[GGA-PBE] rock-salt MnO (Fm-3m): formation energy from the elements = -1.3 eV/atom [expt.: formation enthalpy -92 kcal/mol (manganosite, 298 K)]
[LDA] monoclinic potassium tungstate (K2WO4) (C2/m): formation energy from the elements = -2.4 eV/atom [expt.: formation enthalpy -1510.3 kJ/mol]
[revPBE+D3] cubic Laves phase Ir2Nd: formation energy from the elements = -0.6 eV/atom [expt.: formation enthalpy -203 kJ/mol (give or take 0.016, by direct synthesis calorimetry)]
[HSEsol] Ba6Al4(B6O13)(B6O14)(BO3)2 (P-1): formation energy from the elements = -2.9 eV/atom
[rVV10] monoclinic GaTe (C2/m): formation energy from the elements = -0.3 eV/atom [expt.: formation enthalpy -78 kJ/mol (298 K, calorimetry)]
[HSE06+D3] rock-salt chromium nitride (Fm-3m): formation energy from the elements = -0.9 eV/atom [expt.: formation enthalpy -123.1 kJ/mol, or -0.6379 eV/atom (298 K)]
[rev-vdW-DF2] MAX-phase CGeV2: formation energy from the elements = -0.5 eV/atom
[vdW-DF-cx] YGa2 (P6/mmm): formation energy from the elements = -0.7 eV/atom [expt.: formation enthalpy -204.3 kJ/mol, or -0.7058 eV/atom (powder, high-temperature direct synthesis calorimetry)]